First-principles data

Compound	Space group	Case	Theory	Remark	Result	measured
tetragonal HgSnAs$_{2}$	I$\bar{4}$2d, No. 122	-	PBEsol	-	bulk modulus K 55 GPa	-
WRu2Ge	P4/mmm	-	WC	-	calculated E$_{g}$ 0.00 eV	-
V2GaC	R3m	-	PBEsol	-	product of resistivity and electron mean free path, averaged over directions 12.72 10⁻¹⁶ Ω m²; ρ$_{0λ}$ within the basal plane 9.527 10⁻¹⁶ Ω m²; c-axis resistivity scaling figure of merit (ρ$_{0λ}$) 38.53 10⁻¹⁶ Ω m²; Voigt-Reuss-Hill Poisson ratio ν$_{VRH}$ 0.210; longitudinal wave velocity of the polycrystalline aggregate 7.510 km s⁻¹; aggregate shear-wave velocity V$_{S}$ 4.551 km s⁻¹	-
rhombohedral Sc$_{2}$S$_{2}$Se	R$\bar{3}$m, No. 166	-	HSE06+D3	without LO-TO splitting	ω$_{max}$(Γ) 361 cm-1	-
cubic SnPtGe	F$\bar{4}$3m, No. 216	-	LDA	-	average volume per atom 19.8 A^3/atom	-
MgCd2AsClI2	Pm	on the lattice of MgZn2AsClI2	PBEsol+U	-	calculated minimum direct band gap 0.774 eV	-
cubic MnSi$_{4}$	Im$\bar{3}$m, No. 229	-	PBEsol	-	average volume per atom 14.5 A^3/atom	-
orthorhombic Co$_{6}$Zn$_{3}$Si$_{2}$Ge	Cmmm, No. 65	-	rMS-RPBEl	-	density of states within about 0.4 eV of the Fermi energy 0.562 states/eV per atom; alloy formation enthalpy from the P4/mmm parent compounds Co$_{2}$ZnSi and Co$_{2}$ZnGe 9.888 meV atom⁻¹	-
Hf2MoCu	P4/mmm	-	PET-MAD-S 1.6 (machine-learned potential)	-	minimum optical phonon frequency ω$_{min}$ at the Γ point (imaginary modes negative) 75.87 cm-1	-
trigonal MgCdMn$_{4}$Te$_{6}$	P3m1, No. 156	on the lattice of MgCdZn4Te6	PBEsol	-	net magnetization 1.63 μB per atom	-
hexagonal Ba$_{2}$Zn$_{2}$SiSn	P$\bar{6}$m2, No. 187	-	PBEsol	-	electrical resistivity at 300 K 62.1 micro-ohm cm	-
InGaAl4N3P3	Cm	-1.5% uniaxial strain along [100]	r2SCAN+D4	-	energy relative to the unstrained structure 1.910 meV atom⁻¹; stress along the uniaxial loading direction (positive for tension) -2.591 GPa	-
orthorhombic LaGe$_{5}$	Immm, No. 71	-	HSE06	-	calculated E$_{g}$ 0.00 eV	band gap 0 eV (a metal, no gap)
tetragonal Mo$_{2}$Ag$_{2}$Cu	I4mm, No. 107	at 12 GPa	optB88-vdW	-	average volume per atom 14.6 A^3/atom	-
Ti3MoC4	R-3m	-	HSE12+SOC	-	calculated E$_{g}$ 0.00 eV	-
cubic Ca$_{2}$AgSi	Fm$\bar{3}$m, No. 225	-	PBEsol	-	density of states within about 0.2 eV of the Fermi energy 0.429 states/eV per atom; Fermi-surface average of v$_{F}$ 5.329 10⁵ m/s; G$_{VRH}$ 21.95 GPa; Young's modulus E in the Hill approximation 57.50 GPa; stiffness matrix element C11 61.60 GPa; stiffness matrix element C12 44.68 GPa	-